Simulation summary

SnSi2Ge3 [Imm2], (010) surface, 18.4 Å film, hydrogen-capped by HSE06@PBE -> CBM depth below vacuum 3.51 eV
Sc2AlN3 (scandium aluminum nitride) [Cmcm, #63], (001) surface plane, d_slab = 6.5 Å by LAK -> CBM depth below vacuum 2.36 eV
MoSSe [P-3m1, #164], free-standing 2D crystal, 1L by PBE+D3(BJ) (remark: doubtful) -> CBM depth below vacuum 4.30 eV
Hf3ZrS5Se3 [Pm, #6], free-standing 2D crystal, 1L by r2SCAN+rVV10 -> CBM depth below vacuum 5.18 eV
CdBr2 (cadmium dibromide), free-standing 2D crystal by HSE06@PBE -> CBM depth below vacuum 3.61 eV
ScAlN2 (scandium aluminum nitride) [P4/mmm, #123], (110) surface plane, d_slab = 6.4 Å by HSE06 -> CBM depth below vacuum 1.78 eV
Li4PH(001) [I4_1/a, #88], d_slab = 15.1 Å by r²SCAN -> CBM depth below vacuum 1.81 eV
NaYS2 (sodium yttrium sulfide) [R-3m, #166], (11-20) surface plane, d_slab = 8.0 Å by GGA-PBE -> CBM depth below vacuum 2.57 eV
BiSb3Se4Te2, neutral vacant selenium site (Va_Se) (site 3 of 4) in a sheet, periodic cell with 20 atoms by HSE06@PBE -> CBM depth below vacuum 4.33 eV
Si3GeSn2(100) [Imm2, #44], H-capped slab of thickness 4.1 Å by GGA-PBE -> CBM depth below vacuum 3.31 eV
SrMg2CO(11-20) [P3m1, #156], d_slab = 3.7 Å by vdW-DF-cx -> CBM depth below vacuum 2.12 eV
BaClBr(100) [P4/nmm, #129], d_slab = 4.9 Å by SCAN -> CBM depth below vacuum 1.92 eV
In3P2Sb [I-4m2], (100) surface, 6.5 Å film by GGA-PBE -> CBM depth below vacuum 4.63 eV
PbCdTe2 (lead cadmium telluride) [R-3m, #166], (10-10) surface plane, d_slab = 3.9 Å by GGA-PBE -> CBM depth below vacuum 4.10 eV
β-Ge3N4 [P63/m], (0001) surface, 7.8 Å film by HSE06@PBE -> CBM depth below vacuum 4.93 eV
SrMg2FeH8 [P-3m1], (10-10) surface, 7.8 Å film by MS2 (remark: doubtful) -> CBM depth below vacuum 1.69 eV
hexagonal gallium mononitride(10-10), d_slab = 5.6 Å by GGA-PBE -> CBM depth below vacuum 3.91 eV; vs measured: electron affinity 4.06 eV ((10-10) face, scanning tunnelling spectroscopy in vacuum)
CdMgSSe(11-20) [R3m, #160], d_slab = 4.2 Å by GGA-PBEsol -> CBM depth below vacuum 3.61 eV
HfO2 [P42/nmc], (100) surface, 9.0 Å film by PBE0@PBE -> CBM depth below vacuum 1.15 eV; vs measured: HfO2 (phase not stated): electron affinity 2.7 eV
Na2S (sodium monosulfide) [Pnma, #62], (001) surface plane, d_slab = 8.3 Å by HSE06@PBE -> CBM depth below vacuum 1.70 eV
diamond cubic elemental silicon(110), H-capped slab of thickness 11.6 Å by GGA-PBEsol -> CBM depth below vacuum 3.78 eV
1T-stannic selenide [P-3m1, #164], free-standing 2D crystal, 3-layer slab by LDA -> CBM depth below vacuum 5.48 eV; vs measured: SnSe2 (P-3m1): electron affinity 5.18 eV (n-type)
Bi2InSbTe6, neutral vacant tellurium site (Va_Te) (next to 1 Bi and 2 Sb) in a sheet, periodic cell with 20 atoms by PBEsol+D3(BJ) (remark: doubtful) -> CBM depth below vacuum 4.50 eV
carobbiite (potassium fluoride), (001) surface plane, d_slab = 15.9 Å by LDA -> CBM depth below vacuum 0.93 eV